First-principles data

* hexagonal CdTe: PBEsol lowest optical phonon at the zone centre (negative if imaginary) 27.00 cm⁻¹
* ordered Hf₀.₇₅Ti₀.₂₅O₂ [P-42m], lattice fixed to that of Hf₃ZrO₈: PBEsol lowest optical phonon at the zone centre (negative if imaginary) 71.73 cm⁻¹, mean electronic relative permittivity 5.530, long-wavelength refractive index (mean over directions) 2.352, birefringence (extraordinary less ordinary index) -0.026
* CrMo₂N₃ [Cmc2₁]: r2SCAN density of states within about 0.4 eV of the Fermi level 0.617 states/eV per atom
* cubic GaSb: rev-vdW-DF2 (remark: without LO-TO splitting) highest zone-center phonon frequency 206 cm-1; vs expt.: highest zone-centre phonon 226 cm⁻¹ (by Raman scattering, on a bulk sample)